DFT results

According to GGA-PBEsol, a Ga4As3P region 0.5 µm thick with a doping level of 1 × 10¹⁵ cm⁻³ has an energy above the binaries of 6.2 meV per atom.
At the r²SCAN+rVV10 level, the (010) surface of NiSb2 in Pnnm (no spin) shows a work function of 4.7 eV.
At the r²SCAN level, Rb2Sn2O3 in I213 shows a volume of 23 Å³ per atom. Experiment gives Rb2Sn2O3 (R-3m) a volume of 23.07 Å³/atom (diffraction).
According to r²SCAN (Freysoldt), lone Si in HfO2 at Δμ(O) = −2 eV has a relaxation energy of the first electron of 2.04 eV, an optical depth of the first electron of 2.46 eV, a correlation energy U of 0.328 eV and a binding energy of 0.000 eV.